Simulation summary

compound; symmetry; system; functional; remark; volume [Å³/atom]; observed
H6 K2 Pd1; Fm-3m, No. 225; -; PET-MAD-S 1.6 (machine-learned potential); -; 14.7; -
Al1 Au1 S2; P42/m, No. 84; -; DFT-PBEsol; doubtful: it relaxed to a cell whose proportions differ from the given one's by over 8%; 25.0; -
Nb2PtSi2; Immm; -; OFR2; -; 15.1; -
S1 Si1 Zr1; P4/nmm, No. 129; biaxially strained by -1% in the (110) plane; PET-OMat-S+D3(BJ) (machine-learned potential); -; 16.3; unstrained S1 Si1 Zr1 (P4/nmm): volume 16.95 Å³/atom (diffraction)
Co1 Fe4 Pt3; P4/mmm, No. 123; -; DFT-r2SCAN; -; 13.3; -
BaSrTiRuO6; F-43m; +3% uniaxial strain along [111]; DFT-PBEsol; -; 12.3; -
C6H18B3Cl6N3Si3; R3c; -; r2SCAN+D3(BJ); -; 12.7; volume 13.68 Å³/atom (diffraction)
Ge2 Pb1 Si1; Amm2, No. 38; uniaxially strained by -0.8% along [100]; DFT-r2SCAN; -; 26.0; -
Al7 Nb2 Ni2 Ta1; Cm, No. 8; biaxially strained by +1% in the (100) plane; DFT-r2SCAN; -; 15.2; -
B4 C4 La1; P-6m2, No. 187; biaxially strained by +2.4% in the (0001) plane; MS2; -; 13.4; -
Ca1 Cl4 Pd1; I4/mcm, No. 140; -; DFT-HSE06; -; 23.7; -
Al1 Cu1 Pd2; P4/mmm, No. 123; -; DFT-HSE06; -; 13.7; -
Fe2 Se4 Sr1; I4/m, No. 87; -; DFT-r2SCAN; doubtful; 24.7; -
Ag5 V1; P2/m, No. 10; at 1.5 GPa; DFT-PBEsol; -; 16.3; -
CdO; Fm-3m; -; optPBE-vdW; -; 13.7; volume 12.94 Å³/atom (diffraction)
PdInSn; P4mm; at 4 GPa; PET-MAD-S 1.6 (machine-learned potential); doubtful: it relaxed to a cell whose proportions differ from the given one's by over 8%; 19.9; -
Ca2 N4 Sr1 W1; Pmn21, No. 31; -; PET-MAD-S 1.6 (machine-learned potential); -; 17.5; Ca2 N4 Sr1 W1 (Pbca): volume 16.82 Å³/atom (diffraction)
C22H4F8O2; P-1, No. 2; at 2 GPa; HSE06+D3(BJ); -; 9.8; C22H4F8O2 (P-1) at ambient pressure: volume 11.08 Å³/atom (296 K, diffraction)
ZnS; P63mc; at 5 GPa; Stillinger-Weber (force field); -; 18.9; ZnS (16-layer polytype, P63mc) at ambient pressure: volume 19.78 Å³/atom (diffraction)
Pt1 Te4 Ti1; P2/m, No. 10; at 1 GPa; r2SCAN+D3(BJ); -; 26.1; -
AuAl8; I4/mmm; +1.5% biaxial strain in the (100) plane; MACE-MPA-0 (machine-learned potential); -; 16.6; -
Bi1 Dy2 O2; I4/mmm, No. 139; at 2.5 GPa; MACE-MPA-0 (machine-learned potential); -; 20.0; -
Zr2PdMn3Al2; P3m1; +1.6% biaxial strain in the (10-10) plane; DFT-PBEsol; -; 16.3; -
Al1 Ga1 O1 Sc6; P42/mmc, No. 131; -; DFT-r2SCAN; -; 18.8; -
C1 Hf4 P1 Si2; P-3m1, No. 164; -; SOGGA; -; 16.3; -
Ga1 Ge1 Rh2 Y1; P4/nmm, No. 129; -; DFT-r2SCAN; -; 17.5; -
TiAlO3; Pnma; -1.5% uniaxial strain along [010]; DFT-PBEsol; -; 8.9; -
Cd2 Ga2 Sn3; P-1, No. 2; -; DFT-PBEsol; -; 23.7; -
cubic SrTiO3; Pm-3m; +1.2% biaxial strain in the (111) plane; SevenNet-l3i5 (machine-learned potential); -; 12.5; unstrained SrTiO3 (Pm-3m): volume 11.91 Å³/atom (diffraction)
Bi5 O12 V2; C2/m, No. 12; moments aligned ferromagnetically; DFT-r2SCAN; -; 14.1; -
Sc2InS; P63/mmc; -; PET-OMat-S (machine-learned potential); -; 21.2; -
N2 Sr1 Zr1; I-42d, No. 122; -; DFT-PBEsol; -; 17.3; -